When HfFe6Ge6 (P6/mmm) is calculated with r2SCAN, the total magnetic moment per atom is 0.00 μ_B/atom.
Experimentally, AgScSe2 (orthorhombic, AgErSe2 type, P212121) has a density of 5.33 g/cm³ (X-ray density). When AgScSe2 (P-3m1) is calculated with r2SCAN, the density ρ is 5.92 g/cm3, the energy relative to competing phases is 0 meV atom⁻¹ and the cohesive energy Ec is 4.27 eV atom⁻¹.
We ran r2SCAN on the (10-1) surface of Co3Sn4 (C2/m) and found that its work function φ is 4.37 eV.
When SiAs4Se4 (P-3m1) is calculated with r²SCAN+D4, with independent particles, the film extinction coefficient at 193 nm is 1.87 and the thin-film refractive index (n) at λ = 193 nm is 1.01.
We ran r2SCAN on Hf3Al (P6_3/mmc) and found that its mean atomic volume is 20.3 Å3/atom.
We ran phonons at Γ and the response to a field (r²SCAN+rVV10) on MgTe (F-43m) (temperature: 600, carriers: electrons, doping: 19) and found that its AMSET input static dielectric constant ε0 is 7.2 and its effective POP energy is 36 meV.
When CdAlSbSe (Pmn2_1) is calculated with r²SCAN+rVV10, the total magnetic moment per atom is 0.00 μ_B/atom.
When Zr2CuSi4 (Cmcm) is calculated with r2SCAN, the resistivity ρ at 300 K is 26.4 μΩ cm.
When LaTi4Se8 (R-3m) is calculated with r2SCAN (remark: the magnetic order is undecided), the total magnetic moment per atom is 0.22 μ_B/atom.
When the (211) surface of GdAu (Pm-3m) is calculated with r2SCAN, the work function φ is 3.12 eV.
We ran r2SCAN on YAu2Al (P6_3/mmc) and found that its computed band-gap energy is 0.00 eV.
We ran r²SCAN+rVV10 on Cs2HgTe2 (I4/mmm) and found that its total magnetic moment per atom is 0.00 μ_B/atom.
When Li4Ni3Ti3Sb2O16 (Cm) (temperature: 300, grain: 50, mass of: Sb, mass: 47.9) is calculated with Boltzmann equation in r²SCAN+U, with Sb's mass set to 47.9, the mean phonon Γ/ω at 300 K (r2SCAN+U BTE, atomic mass of one species altered) is 3.12 %, the κC/(κP + κC) at T = 300 K (phonon BTE, r2SCAN+U, mass substitution on one element) is 14.03 %, the four-phonon scattering fraction for heat-carrying phonons at 300 K (BTE, r2SCAN+U, one element's mass changed) is 8.6 % and the Λ50 at 300 K (phonon BTE, r2SCAN+U, mass of one element changed) is 52.5 nm.
When GaSiS3 (P-31m) (temperature: 300, mass of: Ga, mass: 114.8) is calculated with Boltzmann equation in r²SCAN+rVV10, with Ga's mass set to 114.8, the off-diagonal share of the phonon thermal conductivity at 300 K from r2SCAN Boltzmann transport with one atomic species assigned a different mass is 6.59 %, the four-phonon contribution to the total scattering rate of heat-carrying phonons at 300 K with one element's mass modified (BTE, r2SCAN) is 6.7 %, the Λ50 at 300 K (phonon BTE, r2SCAN, mass of one element changed) is 70.6 nm, the a-axis lattice thermal conductivity κ_lat at 300 K with mass substitution on one element (r2SCAN, phonon BTE) is 3.66 W m⁻¹ K⁻¹, the phonon thermal conductivity along the b axis at T = 300 K from r²SCAN Boltzmann transport calculations with the mass of one atomic species modified is 3.66 W m⁻¹ K⁻¹ and the c-axis lattice thermal conductivity at 300 K from the Boltzmann transport equation in r2SCAN with the atomic mass of one element altered is 1.58 W m⁻¹ K⁻¹.
Experiment gives Fe5Si3 (P63/mcm) a volume of 11.58 Å³/atom (diffraction). We ran r2SCAN on Fe5Si3 (P63/mcm) and found that its mean atomic volume is 11.4 Å3/atom.
When Ba3Ge2Sb4 (P2_1/c) is calculated with r²SCAN+rVV10, the low-frequency dielectric constant is 19.3.